Simulation summary

1. CdMgSe2 (P-4m2): DFT-PBEsol volume 27.2 Å³ per atom
2. 4H-Ag, biaxially strained by +1% in the (0001) plane: EAM (force field) volume 17.3 Å³ per atom [experiment: unstrained Ag (P63/mmc): volume = 18.04 Å³/atom (diffraction)]
3. HfSSe (P3m1), at 2 GPa: rVV10 volume 23.1 Å³ per atom
4. SnMgO3 (P21/m): rigid-ion Morse (force field) volume 13.1 Å³ per atom
5. Cu2AuY3 (P4/mmm): HSE12 volume 22.0 Å³ per atom
6. CuAg2Mo2 (I4mm): DFT-PBEsol volume 14.9 Å³ per atom
7. CdBe4Te5 (I-4m2), uniaxial strain ε = +0.8% along [001]: DFT-HSE06 volume 24.7 Å³ per atom
8. ZnHfO3 (R-3): WC volume 11.5 Å³ per atom
9. Li2InAlSeS3 (P1), +1.6% biaxial strain in the (001) plane: BEEF-vdW volume 22.8 Å³ per atom
10. InGa2BAs2P2 (Cm): MS1 volume 20.5 Å³ per atom
11. PbSnBa2O6 (C2/m): DFT-HSE06 volume 14.7 Å³ per atom
12. Ti2GeSi2 (Immm): DFT (LDA) volume 14.8 Å³ per atom
13. TaRu3In2 (P4/mmm): MS-B86bl volume 16.2 Å³ per atom
14. AgNaH3 (I4/mmm): PET-OMat-S (machine-learned potential) volume 10.7 Å³ per atom
15. K6B2SbAsP2 (P1): DFT-PBEsol volume 30.6 Å³ per atom
16. TiPdSi (P63mc): DFT-PBEsol volume 14.8 Å³ per atom